Simulation summary

Q: What does DFT-HSE06 give for the (10-10) surface of Zr3Mn3Ge2Si (P-62m) (5.7 Å film)?
A: The magnetic moment is 1.0 μB per atom.

Task: estimate the DFT-PBEsol result for a Pt dopant on a Cu site in ScNiCu (No. 107) (substitution level 1/9).
Answer: ΔE_sub -1.2 eV

Q: What does WC give for the (1 0 0) SrAu₂Al₂ surface (No. 129) (4.4 Å thick) (remark: doubtful: it includes the strain energy of another functional's geometry)?
A: The surface energy is 1.1 J/m^2.

Q: What does DFT-HSE06 give for KTlCl₄ (No. 88)?
A: The lattice parameter a is 7.019 Å, the length of lattice vector c is 15.69 Å, the density ρ is 3.310 g/cm^3, the mean distance to the closest neighbouring atom is 2.580 Å and the shortest interatomic contact is 2.446 Å.
Measurements on it find a = 6.892, c = 15.327 Å (diffraction).

Task: estimate the DFT (LDA) result for the (1 1 0) Zr₆C₃N₂ surface (No. 12) (14.1 Å thick).
Answer: work function φ 3.1 eV

Q: What does MACE-MPA-0 (machine-learned potential) give for MnFeCo₃Ni₂Pd (No. 2)?
A: The transverse sound velocity vt of the polycrystalline aggregate is 3.172 km/s and the Debye temperature ΘD from the average sound velocity is 460.1 K.

Task: estimate the DFT-HSE06 result for CoSeBr (No. 59).
Answer: maximum spin magnetic moment on a single atom 0.030 μ_B

Q: What does HISS give for V₂ZrCrN₄ (No. 47)?
A: The magnetic moment is 0.9 μB per atom.

Task: estimate the HISS result for Ta11Ru (Immm).
Answer: computed energy band gap 0.0 eV

Q: What does DFT-r2SCAN give for a neutral Ga vacancy defect in ZrIn₂Ga (No. 123) (relative to the pure elements, supercell of 32 atoms)?
A: The defect formation energy is 0.6 eV.

Task: estimate the DFT-PBEsol result for a neutral Te vacancy defect (site 4 of 6) in a sheet of BiIn₃Te₆ (simulation box of 40 atoms).
Answer: computed energy gap between occupied and unoccupied states 0.000 eV

Q: What does DFT-PBEsol give for a Re dopant on a Ni site in L12 Ni₃Ge (No. 221) (substitution level 1/24)?
A: The ΔE_sub is 1.8 eV.